Ga2Al2N3As in Cm
functional: PET-OMat-S (machine-learned potential)
atomic volume: 13.9 Å^3/atom

KLiTe in P4/nmm
functional: rSCAN
atomic volume: 30.1 Å^3/atom
experiment: volume 30.12 Å³/atom (diffraction)